{"compound": "hexagonal TbCuO2", "space_group": "P6_3/mmc, No. 194", "system": "temperature: 1200", "method": "PET-OMat corrected by r2SCAN, by classical dynamics", "mean linear thermal expansion coefficient from 300 to 1200 K by molecular dynamics with a DFT-corrected potential [ppm/°C]": 5.4}
{"compound": "monoclinic NaSbS2", "space_group": "Cc, No. 9", "method": "hybrid DFT (HSE06)", "theoretical minimum vertical gap between the valence and conduction bands [eV]": 1.50, "experiment": "NaSbS2 (alloy, Fm-3m): smallest direct gap 2.0 eV (film, optical absorption)"}
{"compound": "cubic KBaWMoO6", "space_group": "F-43m, No. 216", "method": "r2SCAN+U", "maximum local moment m_max [Bohr magnetons]": 1.63, "J_s [T]": 0.00, "min(E_non-FM) − E_FM [meV per magnetic atom]": -88}
{"compound": "La2GaAlO6", "space_group": "P21/c", "method": "hybrid DFT (HSE06)", "theoretical minimum vertical gap between the valence and conduction bands [eV]": 5.55}
{"compound": "rhombohedral Ti6InPb", "space_group": "R-3m, No. 166", "method": "DFT (r2SCAN)", "shear modulus G [GPa]": 38, "modulus of elasticity [GPa]": 102}
{"compound": "tetragonal VReF6", "space_group": "P4/m, No. 83", "method": "r2SCAN+U", "maximum local moment m_max [Bohr magnetons]": 2.07, "J_s [T]": 0.00, "min(E_non-FM) − E_FM [meV per magnetic atom]": -131.4}
{"compound": "BaNiO3-type BaTiS3", "method": "DFT (r2SCAN)", "ρ_calc [g/cc]": 4.02, "E_hull (compound itself excluded from the hull) [meV/atom]": 13, "cohesive energy E_c [eV/atom]": 5.05}
{"compound": "CsCl-type IrGa", "method": "DFT (PBE)", "net spin moment [μB/atom]": 0.00}
{"compound": "rhombohedral Ba4CoRe2O12", "space_group": "R-3m, No. 166", "method": "DFT (r2SCAN)", "ΔE_f [eV/atom]": -2.47}
{"compound": "orthorhombic K2MnBi2", "space_group": "Ibam, No. 72", "method": "DFT (r2SCAN)", "net spin moment [μB/atom]": 0.60}
{"compound": "cubic SnF2", "space_group": "Fm-3m, No. 225", "method": "r2SCANh", "theoretical band gap [eV]": 4.29}
{"compound": "tetragonal KAgO", "space_group": "I4/mmm, No. 139", "method": "DFT (r2SCAN)", "ΔE_f [eV/atom]": -0.89}
{"compound": "orthorhombic MgCo2Ga5", "space_group": "Pnnm, No. 58", "method": "DFT (PBE)", "theoretical band gap [eV]": 0.00}
{"compound": "orthorhombic RbPbCl3", "space_group": "Pnma, No. 62", "method": "DFT (PBEsol)", "theoretical minimum vertical gap between the valence and conduction bands [eV]": 2.48}
{"compound": "Li4Mg3GeAs2", "space_group": "P3m1", "method": "hybrid DFT (HSE06)", "theoretical minimum vertical gap between the valence and conduction bands [eV]": 1.78}
{"compound": "tetragonal CaNiSn", "space_group": "P4/nmm, No. 129", "method": "DFT (r2SCAN)", "ΔE_f [eV/atom]": -0.28}